Computed values

Measurements on Te (P3121) find a volume of 34.00 Å³/atom (diffraction). trigonal tellurium [P3_121] was studied in vdW-DF-cx, where its average volume per atom equals 32 Å^3/atom.

Experimentally, MnPtGa (P63/mmc) has a volume of 15.08 Å³/atom (diffraction). hexagonal MnPtGa [P63/mmc] was studied in vdW-DF3-opt2, where its average volume per atom equals 15 Å^3/atom.

Within PET-OMATPES (a learned potential that was trained on r2SCAN), at its own relaxed structure and not DFT's, FeSi-type PtAl is found to have an average volume per atom of 14 Å^3/atom.

When FeSb2O4 (P42/mbc) is measured, the volume is 15.60 Å³/atom (diffraction). FeSb2O4 [P42/mbc] was studied in r2SCAN+U, where its average volume per atom equals 16 Å^3/atom.

Experimentally, Ga4SnSe7 (Pc) has a volume of 26.25 Å³/atom (293 K, diffraction). Ga4SnSe7 [Pc] was studied in r2SCAN, where its average volume per atom equals 27 Å^3/atom.

Experiment gives BaTm2ZnO5 (Pnma) a volume of 13.57 Å³/atom (diffraction). Within HSEsol, BaTm2ZnO5 [Pnma] is found to have an average volume per atom of 13 Å^3/atom.

As measured, AlCl3 (C2/m) has a volume of 22.09 Å³/atom (diffraction). Within r2SCAN, aluminium trichloride [C2/m] is found to have an average volume per atom of 23 Å^3/atom.

In the lab, TlInSe2 (I4/mcm) shows a volume of 27.77 Å³/atom (diffraction). Within vdW-DF-cx, TlSe-type thallium indium selenide is found to have an average volume per atom of 27 Å^3/atom.

In experiments on SnCl2 (Pnma), the volume is 26.49 Å³/atom (diffraction). PbCl2-type tin dichloride was studied in LAK, where its average volume per atom equals 28 Å^3/atom.

When PdGe (Pnma) is measured, the volume is 15.75 Å³/atom (diffraction). MnP-type PdGe [Pnma] was studied in vdW-DF2, where its average volume per atom equals 19 Å^3/atom.

Within rev-vdW-DF2, LuAg2 [I4/mmm] is found to have an average volume per atom of 20 Å^3/atom.

When NiSe2 (Pa-3) is measured, the volume is 17.67 Å³/atom (diffraction). Within PBEsol, pyrite-type nickel diselenide is found to have an average volume per atom of 16 Å^3/atom.

Within r2SCANh, Sc5Si3 [P6_3/mcm] is found to have an average volume per atom of 20 Å^3/atom.

LaPt [Cmcm] was studied in MS2, where its average volume per atom equals 25 Å^3/atom.

In experiments on ScCo2 (Fd-3m), the volume is 13.63 Å³/atom (diffraction). ScCo2 [Fd-3m] was studied in PBEsol, where its average volume per atom equals 13 Å^3/atom.

Experiment gives BiSCl (Pnma) a volume of 25.79 Å³/atom (diffraction). demicheleite-(Cl) (bismuth thiochloride) was studied in r2SCAN+D4, where its average volume per atom equals 26 Å^3/atom.

Pr3Ga3Ge2O10S3 [P-62c] was studied in PBE+D3, where its average volume per atom equals 16 Å^3/atom.

In experiments on NaBePO4 (P21/c), the volume is 10.65 Å³/atom (diffraction). beryllonite (sodium beryllium phosphate) was studied in r2SCAN+D4, where its average volume per atom equals 11 Å^3/atom.

Experiment gives PdCu3 (Pm-3m) a volume of 12.56 Å³/atom (diffraction). L12 PdCu3 [Pm-3m] was studied in optB88-vdW, where its average volume per atom equals 13 Å^3/atom.

Experiment gives LiMgPO4 (Pnma) a volume of 10.05 Å³/atom (diffraction). Within BLYP, LiMgPO4 [Pnma] is found to have an average volume per atom of 11 Å^3/atom.

As measured, NaClO3 (P213) has a volume of 14.12 Å³/atom (diffraction). Within LAK, cubic sodium chlorate is found to have an average volume per atom of 13 Å^3/atom.

Experimentally, CdGa2S4 (I-4) has a volume of 22.37 Å³/atom (diffraction). Within r2SCANh, defect chalcopyrite cadmium gallium sulfide [I-4] is found to have an average volume per atom of 23 Å^3/atom.

In experiments on PrAlO3 (R-3c), the volume is 10.78 Å³/atom (diffraction). Within PBE+D3, PrAlO3 [R-3c] is found to have an average volume per atom of 11 Å^3/atom.

As measured, AgNbO3 (Pbcm) has a volume of 12.15 Å³/atom (292 K, diffraction). AgNbO3 [Pbcm] was studied in BLYP, where its average volume per atom equals 13 Å^3/atom.